Q: What does GGA-PBEsol give for Ba2LaPdO6 (Fm-3m)?
A: The cell volume per atom is 15.3 Å³/atom.

Q: What does r²SCAN give for Mg2TiO4 (magnesium orthotitanate) (No. 164)?
A: The cell volume per atom is 11.3 Å³/atom.

Q: What does AM05 give for CaRhGeSi2 (No. 107)?
A: The cell volume per atom is 17.6 Å³/atom.

As measured, V2O5 (Pmmn) has a volume of 12.80 Å³/atom (292 K, diffraction).
Q: What does LDA give for beta-vanadium pentoxide?
A: The cell volume per atom is 10.8 Å³/atom.

Q: What does WC give for CdZn2Se3 (No. 156) (P = 1.5 GPa)?
A: The cell volume per atom is 23.6 Å³/atom.

Q: What does PBEsol0+SOC give for ordered PbS0.4Se0.6 (No. 160)?
A: The cell volume per atom is 35.2 Å³/atom.

Task: estimate the HSE result for SrAg2S2 (No. 141) (+2% axial strain in the [110] direction).
Answer: cell volume per atom 24.5 Å³/atom

Q: What does r²SCAN give for Ti6Nb2VZn3 (No. 65) (under biaxial strain of +2.4% in the (001) plane)?
A: The cell volume per atom is 16.3 Å³/atom.

When unstrained GdPd2In (Fm-3m) is measured, the volume is 19.27 Å³/atom (diffraction).
Task: estimate the PET-OMat-S (machine-learned potential) result for GdPd2In (Fm-3m) (+2% biaxial strain in the (001) plane).
Answer: cell volume per atom 20.3 Å³/atom

Q: What does HISS+SOC give for Ta2Ti2GeSi (No. 99)?
A: The cell volume per atom is 15.6 Å³/atom.

Q: What does r²SCAN give for ordered GaSb0.25P0.75 (No. 215)?
A: The cell volume per atom is 22.2 Å³/atom.

Task: estimate the HSE result for SnGe8C (No. 160).
Answer: cell volume per atom 21.8 Å³/atom